With PBEsol, we obtain for orthorhombic Pb2AsP (Amm2, #38) a DOS within ~0.4 eV of EF of 0.398 states/eV per atom. With MACE-MPA-0 (machine-learned potential), we obtain for monoclinic dibarium trisilicate (C2/m, #12) (remark: without LO-TO splitting) a top zone-centre optical mode of 1012 cm⁻¹. Calculations on trigonal TiV3Si2C6 (P3m1, #156) (on the lattice of TiMo3Si2C6) with HSE06 yield a calculated electronic band gap of 0.00 eV. Calculations on orthorhombic Sr2Mn4Si3Ge (Amm2, #38) (at 2 GPa) with SevenNet-0 (machine-learned potential) yield a V/N of 17.5 A^3/atom. With PBEsol+DMFT, we obtain for tetragonal Lu5FeAg4 (P4/mmm, #123) a largest persistent d-electron local moment in the paramagnet of 0.767 μB, a largest instantaneous d-shell magnetic moment of 1.848 μB and a quasiparticle mass enhancement factor m*/mb of 1.243. With PET-OMat-S (machine-learned potential), we obtain for orthorhombic Ca2Co2CuO5 (Amm2, #38) (-1% biaxial strain in the (001) plane) a V/N of 12.2 A^3/atom. With SevenNet-l3i5 (machine-learned potential), we obtain for hexagonal HfZr (P-6m2, #187) a V/N of 23.0 A^3/atom. With HSE03, we obtain for tetragonal Ba4Zn6TlCdSn8 (I-42m, #121) a calculated electronic band gap of 0.00 eV. Calculations on rhombohedral CaSnC2O6 (R-3, #148) with r2SCAN yield a median optical excitation energy of 7.805 eV. Calculations on orthorhombic BaCu2TiS4 (I222, #23) (at 1.5 GPa) with AM05 yield a directional harmonic mean hole mass ⟨1/mh*⟩⁻¹ of 0.441 m₀. Calculations on tetragonal Hf3VCo4 (P4/mmm, #123) with MACE-MPA-0 (machine-learned potential) yield a C44 of 53.77 GPa, a Hill-averaged Poisson ratio of 0.358, a longitudinal wave speed cL in a polycrystal of 4.319 km/s, a polycrystalline shear wave velocity of 2.030 km/s and an elastic-constant Debye temperature TD of 278.2 K. With PBEsol, we obtain for trigonal NiCu5Al4 (P3m1, #156) a V/N of 12.9 A^3/atom. With r2SCAN, we obtain for hexagonal CaPdSb (P6_3/mmc, #194) a volumetric mass density of 6.054 g/cm3, a ⟨dNN⟩ of 2.847 angstrom, a length of lattice vector a of 4.505 angstrom, a unit cell dimension c of 8.372 angstrom and a mean distance d_avg of the 12 nearest atoms from the Ca site of 3.339 angstrom. Calculations on monoclinic Sn2VS4Te2 (Cm, #8) with r2SCAN+D3(BJ) yield a DOS within ~0.2 eV of EF of 0.307 states/eV per atom. With PBEsol+DMFT, we obtain for tetragonal Nb5Te2 (I4/mmm, #139) a largest persistent d-electron local moment in the paramagnet of 0.124 μB, a largest instantaneous d-shell magnetic moment of 1.751 μB and a quasiparticle mass enhancement factor m*/mb of 1.104. Calculations on rhombohedral Cd3PbS2Te2 (R3m, #160) with MACE-MPA-0 (machine-learned potential) yield a V/N of 33.4 A^3/atom. With PET-OMat-S (machine-learned potential), we obtain for monoclinic In2SnGeTe4 (P2/m, #10) a wavenumber of the lowest-lying optical phonon at the Brillouin zone centre (negative if imaginary) of 37.67 cm⁻¹. Calculations on orthorhombic C2N2S3 (Pnma, #62) with r2SCAN+D3(BJ) yield a directional harmonic mean hole mass ⟨1/mh*⟩⁻¹ of 2.582 m₀. With r2SCAN, we obtain for monoclinic Zn3Cd5Se4Te4 (Cm, #8) a mean distance d_avg of the 4 nearest atoms from the Cd site of 2.748 angstrom. Calculations on rhombohedral HfSeH2 (R3m, #160) with PBEsol (remark: doubtful: the gap is so narrow that the bands may be inverted) yield a directional harmonic mean hole mass ⟨1/mh*⟩⁻¹ of 0.052 m₀. Calculations on rhombohedral Sn3Ge6Si5 (R3m, #160) with PET-MAD-S 1.6 (machine-learned potential) (remark: without LO-TO splitting) yield a top zone-centre optical mode of 464 cm⁻¹. With HSE06, we obtain for tetragonal YCdAsO (P4/nmm, #129) (on the lattice of YZnAsO) a calculated electronic band gap of 1.81 eV. Calculations on Ti2Ni3 (Cmcm) (+1% uniaxial strain along [100]) with MEAM (force field) (remark: doubtful: it relaxed to a cell whose proportions differ from the given one's by over 8%) yield a V/N of 13.1 A^3/atom. With HSE06, we obtain for rhombohedral Sc4Ag2CuAl (R-3m, #166) a V/N of 19.4 A^3/atom. Calculations on monoclinic Ga3BN2As2 (Pm, #6) with PBEsol yield a calculated electronic band gap of 0.00 eV. Calculations on cubic perovskite potassium trifluorozincate (+1.2% biaxial strain in the (110) plane) with PET-OMat-S (machine-learned potential) yield a V/N of 14.3 A^3/atom. Experimentally, unstrained KZnF3 (Pm-3m) has a volume of 13.29 Å³/atom (diffraction). Calculations on RuMoN2 (R-3m) with r2SCAN yield a calculated electronic band gap of 0.00 eV. With GFN1-xTB (tight binding), we obtain for 21H-SiC (P3m1) (+2% biaxial strain in the (0001) plane) a me* of 0.70 m₀. In experiments on unstrained SiC (α, wurtzite, P63mc), the electron mass is 0.6 m_e. With rVV10, we obtain for rhombohedral C4Cl3CoO4Si (R3, #146) (-1.5% uniaxial strain along [11-20]) an E(ε) − E(0) of 0.070 meV atom⁻¹ and a σ_uniaxial (tensile > 0) of -0.078 GPa. Calculations on rhombohedral LiUO3 (R-3c, #167) with PBEsol yield a Hill-averaged shear modulus GH of 57.62 GPa, a Hill Young's modulus EH of 150.0 GPa, a C11 of 203.6 GPa, a C12 of 89.63 GPa, a C13 of 94.08 GPa and a C33 of 175.2 GPa. Calculations on cubic TiCoCuAl (F-43m, #216) with LDA yield a DOS within ~0.2 eV of EF of 0.862 states/eV per atom and a Fermi velocity averaged over the Fermi surface of 2.523 10⁵ m/s. Calculations on tetragonal Mo5Sb4 (I4/m, #87) with MACE-MPA-0 (machine-learned potential) yield a V/N of 19.3 A^3/atom.